EuAgTiO4 (Pbcm): calculated and measured properties

Volume
- experiment: 12.78 Å³/atom (diffraction)
- calculated, r²SCAN: 12.84 Å³/atom